| Formula | Symmetry | Case | Theory | Remark | Result | lab value |
|---|---|---|---|---|---|---|
| Ru4Bi7Pb | Cm, #8 | - | r2SCAN meta-GGA | doubtful: the cell and its end members may not have kept one structure | mixing enthalpy with respect to Pnnm RuBi2 and Pnnm RuPb2 22.08 meV per atom | - |
| Mn2CoAl | F-43m, #216 | Au-on-Al substitution, 25% Au doping | MS0 | doubtful: the run may have ended in a false, metastable or unconverged electronic or spin state | total spin magnetic moment of the cell 30 μ_B; largest single-site spin moment (m_max) 3.557 μ_B | - |
| La3GeS2 | Immm, #71 | - | MACE-MPA-0 (machine-learned potential) | - | arithmetic mean of the Voigt and Reuss shear moduli 36.11 GPa; aggregate Young's modulus Y (VRH) 91.83 GPa; Poisson's ratio (Voigt–Reuss–Hill average) 0.272; polycrystalline longitudinal sound velocity 4.531 km s⁻¹; polycrystalline shear wave velocity 2.537 km s⁻¹; Debye temperature from elastic constants 279.2 K | - |
| Sc2BiO | P4/nmm, #129 | - | GGA-PBEsol | - | bulk modulus K 96 GPa | - |
| BaCu2Se2 | P-3m1, #164 | (11-20) facet, 4.2 Å thick | MS-B86bl | doubtful: it includes the strain energy of another functional's geometry | surface energy γ 0.10 J m-2 | - |
| PtNi3Al6 | P3m1, #156 | - | MACE-MPA-0 (machine-learned potential) | - | heat of formation -0.70 eV per atom | - |
| ordered Sn1.5Si5.5C | P3m1, #156 | - | GGA-PBEsol | - | bulk modulus K 88 GPa | - |
| Hf2Ga2Al | Fdd2, #43 | (100) facet, 9.3 Å thick | PET-OMAD-S (machine-learned potential) | - | surface energy γ 1.70 J m-2 | - |
| Lu2Si2O7 | P41212, #92 | neutral missing Si atom, 44-atom supercell | PBEsol+SOC | - | total spin magnetic moment of the cell 1.998 μ_B; largest single-site spin moment (m_max) 0.712 μ_B; highest atom-resolved orbital moment m_L in absolute value 0.007 μ_B | - |
| Ca2GaAl2 | C2/m, #12 | Sn-on-Ga substitution, 1 of 6 replaced | PET-MAD-S 1.6 (machine-learned potential) | - | substitution energy E_sub -0.02 eV | - |
| AlN | F-43m | - | r2SCAN+rVV10 | - | V/N 10.4 Å³ per atom | AlN (P63mc): volume = 10.43 Å³/atom (diffraction) |
| SnPt2SSe5 | P3m1, #156 | neutral missing Se atom (site 2 of 5), 36-atom supercell | HISS | - | theoretical largest eigenvalue gap in the neighborhood of the Fermi level 0.237 eV; theoretical energy gap between occupied and unoccupied states 0.237 eV | - |